{"compound": "half-Heusler NiMnSb", "method": "DFT-r2SCAN", "largest atomic moment [μB]": 3.88, "magnetisation [T]": 0.93, "size of the spin polarisation at Fermi level [%]": 56, "lead of parallel spins over the best other order [meV per magnetic atom]": 162, "experiment": "ordered moment = 3.85 μB (for Mn, XMCD sum rules), saturation magnetisation = 0.892 T (Heusler)"}
{"compound": "Sr5Hg2", "space_group": "C2/c", "method": "DFT-r2SCAN", "largest atomic moment [μB]": 0.18, "magnetisation [T]": 0.05, "size of the spin polarisation at Fermi level [%]": 3}
{"compound": "RuMgLaBaO6", "space_group": "Pc", "method": "DFT-r2SCAN", "largest atomic moment [μB]": 1.53, "magnetisation [T]": 0.00, "lead of parallel spins over the best other order [meV per magnetic atom]": -31}
{"compound": "Cr2Ba3S6", "space_group": "R-3c", "method": "DFT-r2SCAN", "largest atomic moment [μB]": 2.78, "magnetisation [T]": 0.00, "lead of parallel spins over the best other order [meV per magnetic atom]": -23}
{"compound": "Ca2BiMnO6", "space_group": "P21/c", "method": "DFT-r2SCAN", "largest atomic moment [μB]": 2.65, "magnetisation [T]": 0.00, "size of the spin polarisation at Fermi level [%]": 0.00, "lead of parallel spins over the best other order [meV per magnetic atom]": -17}
{"compound": "NiMgGe2O6", "space_group": "R3", "method": "DFT-r2SCAN", "remark": "the magnetic order is undecided", "largest atomic moment [μB]": 1.65, "magnetisation [T]": 0.24, "lead of parallel spins over the best other order [meV per magnetic atom]": -3}
{"compound": "NiAg2O2", "space_group": "C2/m", "method": "DFT-r2SCAN", "largest atomic moment [μB]": 0.72, "magnetisation [T]": 0.14, "size of the spin polarisation at Fermi level [%]": 80, "lead of parallel spins over the best other order [meV per magnetic atom]": 5}
{"compound": "FeSr2O3", "space_group": "Immm", "method": "DFT-r2SCAN", "largest atomic moment [μB]": 3.30, "magnetisation [T]": 0.00, "lead of parallel spins over the best other order [meV per magnetic atom]": -120, "experiment": "FeSr2O3 (phase not stated): ordered moment = 3.1 μB (for Fe)"}
{"compound": "Fe13Co2", "space_group": "C2/m", "method": "DFT-r2SCAN", "largest atomic moment [μB]": 2.86, "magnetisation [T]": 2.55, "size of the spin polarisation at Fermi level [%]": 62, "lead of parallel spins over the best other order [meV per magnetic atom]": 124}
{"compound": "TbFeSi", "space_group": "P4/nmm", "method": "DFT-r2SCAN", "remark": "4f moments left out", "largest atomic moment [μB]": 2.36, "magnetisation [T]": 0.00, "size of the spin polarisation at Fermi level [%]": 0.00, "lead of parallel spins over the best other order [meV per magnetic atom]": -35, "experiment": "saturation moment per atom = 1.37 μB (PbFCl type)"}
{"compound": "NdCr3B4O12", "space_group": "R32", "method": "r2SCAN+U", "remark": "4f moments left out", "largest atomic moment [μB]": 2.43, "magnetisation [T]": 0.53, "lead of parallel spins over the best other order [meV per magnetic atom]": 1}
{"compound": "V2MgO5", "space_group": "Cmcm", "method": "r2SCAN+U", "largest atomic moment [μB]": 0.70, "magnetisation [T]": 0.00, "lead of parallel spins over the best other order [meV per magnetic atom]": -3.2}
{"compound": "GaFe7", "space_group": "P4/mmm", "method": "r2SCAN+rVV10", "largest atomic moment [μB]": 2.79, "magnetisation [T]": 2.21, "size of the spin polarisation at Fermi level [%]": 37, "lead of parallel spins over the best other order [meV per magnetic atom]": 87}
{"compound": "Fe4P3O12", "space_group": "Cc", "method": "r2SCAN+U", "largest atomic moment [μB]": 3.98, "magnetisation [T]": 0.00, "lead of parallel spins over the best other order [meV per magnetic atom]": -17}
{"compound": "Cu3V4O12", "space_group": "Im-3", "method": "DFT-r2SCAN", "largest atomic moment [μB]": 0.47, "magnetisation [T]": 0.06, "size of the spin polarisation at Fermi level [%]": 100}
{"compound": "IrYNaO4", "space_group": "P21/c", "method": "DFT-r2SCAN", "remark": "the magnetic order is undecided", "largest atomic moment [μB]": 0.36, "magnetisation [T]": 0.13, "lead of parallel spins over the best other order [meV per magnetic atom]": 2}
{"compound": "Fe3GaSn2", "space_group": "P6/mmm", "method": "DFT-r2SCAN", "largest atomic moment [μB]": 2.47, "magnetisation [T]": 0.00, "size of the spin polarisation at Fermi level [%]": 0.00, "lead of parallel spins over the best other order [meV per magnetic atom]": -15}
{"compound": "Hg2MnTh6", "space_group": "P-62m", "method": "DFT-r2SCAN", "largest atomic moment [μB]": 2.62, "magnetisation [T]": 0.07, "size of the spin polarisation at Fermi level [%]": 1, "lead of parallel spins over the best other order [meV per magnetic atom]": 20}
{"compound": "niobium ditelluride (NbTe2)", "space_group": "P63mc", "method": "r2SCAN+D4", "remark": "the magnetic order is undecided", "largest atomic moment [μB]": 0.64, "magnetisation [T]": 0.00, "size of the spin polarisation at Fermi level [%]": 0.00, "lead of parallel spins over the best other order [meV per magnetic atom]": 0.0}
{"compound": "Al3FeSr2O8", "space_group": "P21", "method": "DFT-r2SCAN", "largest atomic moment [μB]": 3.67, "magnetisation [T]": 0.00, "lead of parallel spins over the best other order [meV per magnetic atom]": -1}
{"compound": "MoLa3O6", "space_group": "R-3", "method": "r2SCAN+U", "remark": "the magnetic order is undecided", "largest atomic moment [μB]": 1.86, "magnetisation [T]": 0.00, "lead of parallel spins over the best other order [meV per magnetic atom]": -1}
{"compound": "Co2FeMn", "space_group": "P4/mmm", "method": "DFT-r2SCAN", "largest atomic moment [μB]": 3.12, "magnetisation [T]": 2.30, "size of the spin polarisation at Fermi level [%]": 51, "lead of parallel spins over the best other order [meV per magnetic atom]": 191}
{"compound": "TaNbReB4", "space_group": "Imm2", "method": "DFT-r2SCAN", "remark": "the magnetic order is undecided", "largest atomic moment [μB]": 0.14, "magnetisation [T]": 0.03, "size of the spin polarisation at Fermi level [%]": 5, "lead of parallel spins over the best other order [meV per magnetic atom]": 3}
{"compound": "Hf4TaC4", "space_group": "I4/m", "method": "DFT-r2SCAN", "remark": "the magnetic order is undecided", "largest atomic moment [μB]": 0.11, "magnetisation [T]": 0.03, "size of the spin polarisation at Fermi level [%]": 6, "lead of parallel spins over the best other order [meV per magnetic atom]": 4}